Crystal & Symmetry & Case & Theory & Result & experiment \\
\hline
monoclinic AgAlS$_{2}$O$_{8}$ & #12 & - & GGA-PBEsol & onset of strong absorption (10 per μm) 6.200 eV; reflectance at 589 nm 7.170 %; refractive index at 589 nm 1.731; extinction coefficient at 589 nm 0.000; refractive index at 193 nm 2.127; extinction coefficient at 193 nm 0.237 & - \\
cubic Rb$_{2}$AgYF$_{6}$ & #225 & - & HSE & onset of strong absorption (10 per μm) 8.270 eV; reflectance at 589 nm 3.175 %; refractive index at 589 nm 1.434; extinction coefficient at 589 nm 0.000; refractive index at 193 nm 1.531; extinction coefficient at 193 nm 0.021 & - \\
monoclinic Cu$_{2}$MgSiSSe$_{3}$ & #8 & - & r²SCAN & onset of strong absorption (10 per μm) 2.560 eV; reflectance at 589 nm 25.14 %; refractive index at 589 nm 3.005; extinction coefficient at 589 nm 0.131; refractive index at 193 nm 2.477; extinction coefficient at 193 nm 1.749 & - \\
rhombohedral RbBrI$_{6}$ & #166 & - & HSE & onset of strong absorption (10 per μm) 2.313 eV; reflectance at 589 nm 27.52 %; refractive index at 193 nm 2.191; extinction coefficient at 193 nm 0.222 & - \\
trigonal BaRuSbO$_{6}$ & #149 & - & r²SCAN & onset of strong absorption (10 per μm) 2.498 eV; reflectance at 589 nm 19.37 %; refractive index at 589 nm 2.571; extinction coefficient at 589 nm 0.048; refractive index at 193 nm 2.063; extinction coefficient at 193 nm 1.182 & - \\
monoclinic Zn$_{2}$MgWO$_{6}$ & #14 & - & r²SCAN & onset of strong absorption (10 per μm) 3.406 eV; reflectance at 589 nm 18.02 %; refractive index at 589 nm 2.476; extinction coefficient at 589 nm 0.000; refractive index at 193 nm 1.605; extinction coefficient at 193 nm 0.589 & - \\
tetragonal Rb$_{2}$VSeCl$_{5}$ & #107 & constrained to the Rb$_{2}$NbSeCl$_{5}$ lattice & r2SCANh & onset of strong absorption (10 per μm) 2.489 eV; reflectance at 589 nm 18.11 %; refractive index at 589 nm 2.481; extinction coefficient at 589 nm 0.023; refractive index at 193 nm 1.804; extinction coefficient at 193 nm 0.904 & - \\
monoclinic Ag$_{6}$Si$_{2}$O$_{7}$ & #13 & uniaxially strained by +3% along [010] & mTASK & onset of strong absorption (10 per μm) 2.694 eV; reflectance at 589 nm 15.07 %; refractive index at 589 nm 2.257; extinction coefficient at 589 nm 0.150; refractive index at 193 nm 1.885; extinction coefficient at 193 nm 0.603 & - \\
orthorhombic ZrSeTe & #24 & uniaxially strained by +1% along [010] & mBJ & onset of strong absorption (10 per μm) 2.012 eV; reflectance at 589 nm 30.20 %; refractive index at 589 nm 3.347; extinction coefficient at 589 nm 0.532; refractive index at 193 nm 1.268; extinction coefficient at 193 nm 1.193 & - \\
La3Cu3Sb4 & I-43d & -0.75% biaxial strain in the (110) plane & GGA-PBEsol & onset of strong absorption (10 per μm) 1.111 eV; reflectance at 589 nm 54.56 %; refractive index at 589 nm 4.523; extinction coefficient at 589 nm 3.052; refractive index at 193 nm 1.247; extinction coefficient at 193 nm 2.205 & - \\
triclinic YSeO$_{3}$F & #2 & - & HSE & onset of strong absorption (10 per μm) 5.979 eV; reflectance at 589 nm 7.809 %; refractive index at 589 nm 1.776; extinction coefficient at 589 nm 0.000; refractive index at 193 nm 2.263; extinction coefficient at 193 nm 0.388 & - \\
orthorhombic In$_{4}$GaB$_{2}$P$_{7}$ & #44 & - & r²SCAN & onset of strong absorption (10 per μm) 2.354 eV; reflectance at 589 nm 34.26 %; refractive index at 589 nm 3.797; extinction coefficient at 589 nm 0.306; refractive index at 193 nm 1.480; extinction coefficient at 193 nm 2.756 & - \\
trigonal MgSc$_{2}$SnO$_{6}$ & #164 & - & r2SCAN+D3(BJ) & onset of strong absorption (10 per μm) 4.084 eV; reflectance at 589 nm 12.14 %; refractive index at 589 nm 2.068; extinction coefficient at 589 nm 0.046; refractive index at 193 nm 2.386; extinction coefficient at 193 nm 0.801 & - \\
rhombohedral NaScTe$_{2}$ & #166 & - & r²SCAN & onset of strong absorption (10 per μm) 1.774 eV; reflectance at 589 nm 33.32 %; refractive index at 589 nm 3.518; extinction coefficient at 589 nm 0.830; refractive index at 193 nm 2.374; extinction coefficient at 193 nm 1.607 & - \\
orthorhombic ordered Sc$_{0.25}$Ga$_{0.5}$Al$_{0.25}$N & #25 & - & r2SCAN+rVV10 & onset of strong absorption (10 per μm) 3.982 eV; reflectance at 589 nm 17.74 %; refractive index at 589 nm 2.455; extinction coefficient at 589 nm 0.000; refractive index at 193 nm 2.432; extinction coefficient at 193 nm 1.902 & - \\
Pb2Hf2ZrO8 & C2/m & - & r²SCAN & onset of strong absorption (10 per μm) 4.376 eV; reflectance at 589 nm 14.06 %; refractive index at 589 nm 2.200; extinction coefficient at 589 nm 0.000; refractive index at 193 nm 2.488; extinction coefficient at 193 nm 1.408 & - \\
trigonal Pb$_{3}$ZnSeTe$_{3}$ & #156 & - & r²SCAN & onset of strong absorption (10 per μm) 1.866 eV; reflectance at 589 nm 29.87 %; refractive index at 589 nm 3.306; extinction coefficient at 589 nm 0.561; refractive index at 193 nm 0.951; extinction coefficient at 193 nm 1.825 & - \\
PbLaAgSe3 (lead lanthanum silver selenide) & P2_1/m & - & HSE & onset of strong absorption (10 per μm) 2.817 eV; reflectance at 589 nm 29.48 %; refractive index at 589 nm 3.376; extinction coefficient at 589 nm 0.033; refractive index at 193 nm 1.649; extinction coefficient at 193 nm 1.974 & - \\
tetragonal Y$_{5}$AgSe$_{8}$ & #82 & - & DFT-LDA & onset of strong absorption (10 per μm) 2.052 eV; reflectance at 589 nm 39.04 %; refractive index at 589 nm 4.260; extinction coefficient at 589 nm 0.536; refractive index at 193 nm 1.577; extinction coefficient at 193 nm 2.183 & - \\
monoclinic SrW$_{2}$Se$_{6}$ & #12 & - & r2SCAN-L & onset of strong absorption (10 per μm) 0.906 eV; reflectance at 589 nm 31.01 %; refractive index at 589 nm 2.932; extinction coefficient at 589 nm 1.240; refractive index at 193 nm 1.716; extinction coefficient at 193 nm 1.547 & - \\
OsO4 & C2/c & at 1.5 GPa & HLE17 & onset of strong absorption (10 per μm) 3.269 eV; reflectance at 589 nm 18.44 %; refractive index at 589 nm 2.505; extinction coefficient at 589 nm 0.000; refractive index at 193 nm 1.946; extinction coefficient at 193 nm 1.094 & - \\
AgAlO2 & Pna21 & +1.5% uniaxial strain along [010], other dimensions held & r²SCAN & onset of strong absorption (10 per μm) 4.049 eV; reflectance at 589 nm 11.40 %; refractive index at 589 nm 2.013; extinction coefficient at 589 nm 0.105; refractive index at 193 nm 2.075; extinction coefficient at 193 nm 0.550 & - \\
tetragonal BiOBr & #129 & -4.5% equibiaxial strain in (001) & GW (G0W0@PBE) & onset of strong absorption (10 per μm) 5.091 eV; reflectance at 589 nm 17.16 %; refractive index at 589 nm 2.414; extinction coefficient at 589 nm 0.000; refractive index at 193 nm 3.078; extinction coefficient at 193 nm 1.898 & BiOBr (layered BiOBr, P4/nmm): refractive index 2.2 (nanostructure, at 1550 nm, in the basal plane, spectral ellipsometry) \\
KMoOsO6 & P312 & on the lattice of KCrOsO6 & r²SCAN & onset of strong absorption (10 per μm) 1.759 eV; reflectance at 589 nm 20.76 %; refractive index at 589 nm 1.952; extinction coefficient at 589 nm 1.067; refractive index at 193 nm 1.902; extinction coefficient at 193 nm 0.507 & - \\
trigonal ZnO & #156 & +1.2% equibiaxial strain in (0001) & GGA-PBEsol & onset of strong absorption (10 per μm) 2.566 eV; reflectance at 589 nm 14.06 %; refractive index at 589 nm 2.111; extinction coefficient at 589 nm 0.384; refractive index at 193 nm 2.069; extinction coefficient at 193 nm 0.671 & unstrained ZnO (zincite, P63mc): refractive index 2.013 (at 589 nm) \\
Cu2GeSSe2 & Cmc21 & - & r²SCAN & onset of strong absorption (10 per μm) 1.103 eV; reflectance at 589 nm 34.07 %; refractive index at 589 nm 3.167; extinction coefficient at 589 nm 1.360; refractive index at 193 nm 2.210; extinction coefficient at 193 nm 1.574 & - \\
Ca2CdZnSe4 & Amm2 & - & GGA-PBEsol & onset of strong absorption (10 per μm) 2.818 eV; reflectance at 589 nm 21.53 %; refractive index at 589 nm 2.715; extinction coefficient at 589 nm 0.196; refractive index at 193 nm 1.711; extinction coefficient at 193 nm 1.612 & - \\
orthorhombic MgAsP & #21 & - & r2SCAN+rVV10 & onset of strong absorption (10 per μm) 2.331 eV; reflectance at 589 nm 33.90 %; refractive index at 589 nm 3.777; extinction coefficient at 589 nm 0.186; refractive index at 193 nm 1.568; extinction coefficient at 193 nm 2.560 & - \\
orthorhombic BaSiO$_{3}$ & #19 & +2.4% equibiaxial strain in (001) & SCAN0 & onset of strong absorption (10 per μm) 8.307 eV; reflectance at 589 nm 5.612 %; refractive index at 589 nm 1.621; extinction coefficient at 589 nm 0.000; refractive index at 193 nm 1.774; extinction coefficient at 193 nm 0.000 & unstrained BaSiO3 (P212121): refractive index 1.67 \\
orthorhombic Mg$_{2}$C$_{3}$ & #58 & - & mTASK & onset of strong absorption (10 per μm) 3.977 eV; reflectance at 589 nm 15.73 %; refractive index at 589 nm 2.315; extinction coefficient at 589 nm 0.000; refractive index at 193 nm 1.373; extinction coefficient at 193 nm 1.799 & - \\
hexagonal SrO & #194 & -1% equibiaxial strain in (11$\bar{2}$0) & DD-r2SCANH & onset of strong absorption (10 per μm) 5.864 eV; reflectance at 589 nm 8.515 %; refractive index at 589 nm 1.824; extinction coefficient at 589 nm 0.000; refractive index at 193 nm 2.155; extinction coefficient at 193 nm 0.223 & unstrained SrO (Fm-3m): refractive index 1.867 (at 600 nm) \\
tetragonal Li$_{2}$CuPS$_{4}$ & #121 & - & SOGGA11 & onset of strong absorption (10 per μm) 2.185 eV; reflectance at 589 nm 28.30 %; refractive index at 589 nm 3.249; extinction coefficient at 589 nm 0.264; refractive index at 193 nm 2.074; extinction coefficient at 193 nm 1.213 & - \\